First-principles data

* Fe2Ge3Mn (Cmmm): r²SCAN atomic volume 14.8 Å³ per atom
* RbPSe3 (Immm): MACE-MPA-0 (machine-learned potential) atomic volume 33.7 Å³ per atom [expt.: RbPSe3 (P3121): volume = 29.22 Å³/atom (100 K, diffraction)]
* BaGePdSi2 (Fmm2): r²SCAN atomic volume 20.7 Å³ per atom
* Ba3O9Sc4 (R-3): GGA-PBEsol atomic volume 14.2 Å³ per atom
* GaSb (R-3m): r²SCAN atomic volume 29.1 Å³ per atom
* AlPS3Se (P1): SevenNet-l3i5 (machine-learned potential) atomic volume 24.4 Å³ per atom
* ordered Zn0.25Cd0.75S (Pm-3m): SevenNet-0 (machine-learned potential) atomic volume 19.9 Å³ per atom
* NiCu (Pm-3m): HISS atomic volume 11.5 Å³ per atom